DFT results

With r²SCAN shifted to the HSE06 gap, we obtain for Li3Y3HfSe8 (R-3m) a RI at 589 nm (polarization ⊥ c) of 2.82 and a refractive index along the c axis at 589 nm of 2.58.

Measurements on Gd1 Ru1 Si1 (P4/nmm) find a saturation moment per atom of 2.133 μB (magnetization). With DFT-r2SCAN, we obtain for Gd1 Ru1 Si1 (#129) a magnetization of 1.53 T and a spin polarisation P(E_F) of -2 %.

Calculations on Ti3Pd3GeSi2 (P-62m) with DFT-r2SCAN yield an unscreened Drude ħω_p of 1.59 eV, a smallest principal value of unscreened ħω_p of 1.33 eV, a lowest plasmon energy of 17.94 eV, an absorptance averaged over the solar spectrum in the opaque limit of 45 %, a T_lum (film thickness 10 nm) of 24 % and a width of the hyperbolic region of 0.00 eV.

Calculations on Al1 Mn3 Ru4 (#47) with DFT-r2SCAN yield an average volume of manganese atoms by Bader partitioning of 10.0 Å³, an average volume of ruthenium atoms by Bader partitioning of 17.8 Å³ and an average volume of aluminum atoms by Bader partitioning of 5.4 Å³.

With DFT-r2SCAN, we obtain for Ta2NbPd8 (C2/m) an unscreened Drude ħω_p of 2.65 eV, a smallest principal value of unscreened ħω_p of 2.06 eV, a lowest plasmon energy of 10.13 eV, an absorptance averaged over the solar spectrum in the opaque limit of 43 %, a T_lum (film thickness 10 nm) of 16 % and a width of the hyperbolic region of 0.00 eV.

Calculations on Ga3 Ge1 Nb2 (#12) with DFT-r2SCAN yield a density of states at the Fermi level of 0.41 per eV per atom.

Calculations on Co1 Mo1 Zn2 (#99) with DFT-r2SCAN yield a Mo 4d PDOS per atom integrated over occupied states of 5.6, a DOS-weighted average of E − E_F over occupied Mo 4d states of -2.66 eV, a Co 3d PDOS per atom integrated over occupied states of 7.8, a DOS-weighted average of E − E_F over occupied Co 3d states of -2.62 eV, a Zn 3d PDOS per atom integrated over occupied states of 10 and a DOS-weighted average of E − E_F over occupied Zn 3d states of -7.71 eV.

With r²SCAN+U, we obtain for Ca1 O20 Ti11 (#2) a V_zz at the Ca nucleus of -1.86 ×10²¹ V/m², an EFG asymmetry (Ca) of 0.07, a Ca quadrupolar coupling magnitude of 1.84 MHz and a highest NQR transition frequency for Ca of 0.393 MHz.

Calculations on Ba1 Cu2 Pt3 (#191) with DFT-r2SCAN yield an E_f of -0.6 eV per atom.

Calculations on Co9 Sc1 Zr2 (#166) with DFT-r2SCAN yield a volume scaling exponent of the magnetic moment of 1.25 and a hydrostatic bulk modulus of 158 GPa.

With DFT-r2SCAN, we obtain for Y3Pd2Ag3 (P-62m) an ε″ (interband, 3 eV) of 7.8 and an ε″ (interband, 5 eV) of 5.6.

With r²SCAN+U, we obtain for Au1 Mn1 O6 Pa1 (#102) a valence-band separation E_v1 − E_v2 within the VBM spin channel of 0.00 eV.

Calculations on Ta2VTe2Se4 (P3m1) with r²SCAN + spin-orbit coupling yield a magnetic anisotropy energy density of -8.37 MJ/m³, an E_MCA of -3.8 meV per magnetic atom and a spin-only saturation magnetization μ₀M_s of 0.14 T.

Calculations on F1 Na5 O16 Si4 Tb4 (#82) with DFT-r2SCAN yield a m_h* (ab plane) of 19 mₑ and a m_h* along c of 4.7 mₑ.

Calculations on Ca1 Ga2 Ir2 (#139) with DFT-r2SCAN yield a DOS at the Fermi level (SOC included) of 0.24 per eV per atom.

With DFT-r2SCAN, we obtain for Hf3 Te1 (#82) a plasma frequency ω_p of 1.47 eV, an rms electron group velocity at E_F of 1.80 ×10⁵ m/s, a product of resistivity and mean free path of 44.4 ×10⁻¹⁶ Ω m², a minimum plasma energy ħω_p of 1.17 eV, an ω_p,max of 1.60 eV and a resistivity–mean free path product along the best axis of 38.0 ×10⁻¹⁶ Ω m².

With r²SCAN+rVV10, we obtain for Cr2 In1 Te4 (#227) a DOS-weighted average of E − E_F over occupied Te 5s states of -11.83 eV, a Te 5p PDOS per atom integrated over occupied states of 4.5 and a DOS-weighted average of E − E_F over occupied Te 5p states of -3.40 eV.

With DFT-r2SCAN, we obtain for As3 Ca3 Pt2 (#63) a Bader partial charge averaged over Ca sites of 1.44 e, a Bader partial charge averaged over Pt sites of -1.06 e and a Bader partial charge averaged over As sites of -0.73 e.

With DFT-r2SCAN, we obtain for Sb1 V1 Zr1 (#139) a size of the spin moment per vanadium atom with spin-orbit interaction included of 1.61 μB.

Calculations on Cd1 Cs1 La1 O3 (#11) with DFT-r2SCAN yield a Cs 5p PDOS per atom integrated over occupied states of 5.9, an occupied Cs 5p band centre relative to the VBM of -7.45 eV, a La 5d PDOS per atom integrated over occupied states of 1.2, an occupied La 5d band centre relative to the VBM of -1.48 eV, a La 4f PDOS per atom integrated over occupied states of 0.2 and an occupied La 4f band centre relative to the VBM of -0.56 eV.

Calculations on Ga1 Rh3 (#139) with DFT-r2SCAN (remark: metallic, and in good metals electrons carry most of the heat) yield an electron thermal conductivity k_e at 300 K (WF law) of 25 W/mK, a B/G ratio of 2.45, a speed of sound (longitudinal) of 5.71 km/s, a transverse sound velocity of 2.93 km/s, a v_m of 3.28 km/s, a Debye temperature of 408 K and a lower limit of lattice thermal conductivity of 1.1 W/mK.

With DFT-r2SCAN, we obtain for Ca1 La3 Si8 (#115) a Ca 3d partial density of states at the Fermi level per eV per Ca atom of 0.29, a La 5d partial density of states at the Fermi level per eV per La atom of 0.48, a La 4f partial density of states at the Fermi level per eV per La atom of 0.14 and a Si 3p partial density of states at the Fermi level per eV per Si atom of 0.19.

With DFT-r2SCAN, we obtain for Cd1 Cs1 F7 Hf1 (#63) a Bader partial charge averaged over Cs sites of 0.94 e, a Bader partial charge averaged over Cd sites of 1.56 e, a Bader partial charge averaged over Hf sites of 2.92 e and a Bader partial charge averaged over F sites of -0.77 e.

With DFT-r2SCAN, we obtain for Au5 Ba6 Bi1 (#71) an average volume of barium atoms by Bader partitioning of 28.0 Å³, an average volume of gold atoms by Bader partitioning of 37.3 Å³ and an average volume of bismuth atoms by Bader partitioning of 45.3 Å³.

Calculations on Mo5 O8 Sn1 (#14) with r²SCAN+U yield a Bader partial charge averaged over Sn sites of 1.50 e, a Bader partial charge averaged over Mo sites of 1.66 e and a Bader partial charge averaged over O sites of -1.23 e.

Calculations on Ir1 Sn1 Sr1 Zn1 (#160) with DFT-r2SCAN yield a Sr 4d partial density of states at the Fermi level per eV per Sr atom of 0.18, an Ir 5d partial density of states at the Fermi level per eV per Ir atom of 0.32, a Zn 3d partial density of states at the Fermi level per eV per Zn atom of 0.010, a Sn 5s partial density of states at the Fermi level per eV per Sn atom of 0.023 and a Sn 5p partial density of states at the Fermi level per eV per Sn atom of 0.30.

Calculations on Cl4 Cs1 Hg2 In1 (#1) with r²SCAN+rVV10 yield a minimum indium–chlorine bond distance d_min of 2.37 Å, a nearest-neighbour spacing d(Hg–Hg) of 3.35 Å and a minimum cesium–chlorine bond distance d_min of 3.54 Å.

Calculations on Sc3Au (Immm) with DFT-r2SCAN yield a calculated band-gap energy (incl. SOC) of 0.00 eV.

With DFT-r2SCAN, we obtain for Co3 Pt1 (#139) an atomic volume of 12 Å³ per atom.

With DFT-r2SCAN, we obtain for Ca1 Hf1 O8 P2 (#12) a stiffness coefficient c44 of 66.8 GPa, a stiffness coefficient c55 of 52.3 GPa, a stiffness coefficient c66 of 42.7 GPa, a stiffness coefficient c15 of 24.3 GPa, a stiffness coefficient c25 of 25.9 GPa and a stiffness coefficient c35 of 11.8 GPa.

Calculations on Rb2PbNpBr8 (P2/m) with r²SCAN+U yield an atomic volume of 41 Å³ per atom.

With DFT-r2SCAN, we obtain for CaMgGa2Al (I-4m2) an atomic volume of 21 Å³ per atom.